DFT results

| formula | space group | case | functional | volume [Å³/atom] | expt. |
|---|---|---|---|---|---|
| trigonal In2GaAsSb2 | P3m1 | - | DFT-PBE | 32.1 | - |
| cubic HfO2 | - | P = 3 GPa | MS2 | 10.6 | HfO2 (Fm-3m) at ambient pressure: volume 11.15 Å³/atom (diffraction) |